Within DFT-PBE, W₄Mo₃N₇ (space group P6̄m2, No. 187) (ordered, space group P6̄m2, 14% unlike pairs) (remark: doubtful: it includes the strain energy of another functional's geometry) is found to have a total energy with respect to the P6̄m2 configuration with 21% unlike-atom pairs of 4.535 meV per atom.
Within DFT-PBE, Ni₂AgGe (space group Fm3̄m, No. 225) (in the Ni₂ZnGe lattice) is found to have a D(E) averaged from about 0.2 eV below to about 0.2 eV above E_F of 0.504 states/eV per atom, an average Fermi velocity of 6.391 10⁵ m/s and a largest atomic spin magnetic moment of 0.000 Bohr magnetons.
Within DFT-PBEsol, HfZrN2 (space group C2/m) is found to have a mean bond length between the Zr site and its 6 nearest neighbours of 2.318 Å.
MoVS₄ (space group P6̄m2, No. 187) (+1% biaxial strain parallel to (0001), zero out-of-plane strain) was studied in DFT (LDA), where its net spin moment equals 0.00 μB per atom.
Within EAM (force field), Ti2Co3Ag (space group R-3m) is found to have a K_0 of 146 GPa.
Within HSE06@PBE, SnGe₅Si₁₀ (space group P1, No. 1) (ε_[010] = -2.4%, uniaxial) is found to have a calculated direct band gap of 0.877 eV.
Within DFT-PBEsol, K₂TaNbO₆ (space group P4/mmm, No. 123) (remark: doubtful) is found to have a hole effective mass m_h* harmonically averaged over directions of 1.441 mₑ.
trigonal Te ((0001) in-plane biaxial strain of -2%) was studied in DFT-PBE (remark: without LO-TO splitting), where its top zone-centre optical mode equals 126 1/cm. Experiment gives unstrained Te (hexagonal (trigonal) tellurium, P3121) a highest zone-centre phonon of 141.1 cm⁻¹ (Raman).
Within GW (G₀W₀@PBEsol), zinc-blende SiGe ((110) in-plane biaxial strain of +1.2%) is found to have a calculated band gap E_g of 0.88 eV. Measurements on Si0.5Ge0.5 (alloy, amorphous) find an optical gap of 1.45 eV (film, hydrogenated a-Si,Ge:H, about 50 at.% Ge, glow discharge, Tauc plot).
Within PBE+U, Sr₂Ca₂Mn₉O₁₇ (space group C2, No. 5) is found to have an average volume per atom of 12.8 A^3/atom.
Within DFT-PBE, Nb₃Sb (space group Pm3̄n, No. 223) is found to have a cell length a of 5.285 Å, a mass density of 9.011 g/cm3, an avg. NN distance r_NN of 2.720 Å, a minimum first-shell coordination distance d_min of Sb of 2.954 Å and a longest Sb bond length in the first coordination shell of 2.954 Å. In experiments on it, a = 5.26 Å (powder) and the density is 8.83 g/cm³ (β-W).
zinc-blende AlP (space group F4̄3m, No. 216) ((001) in-plane biaxial strain of -1.6%) was studied in DFT-PBE, where its hole effective mass m_h* harmonically averaged over directions equals 0.360 mₑ, its strain energy equals 4.467 meV per atom and its avg. in-plane stress (+ = tension) equals -2.131 GPa.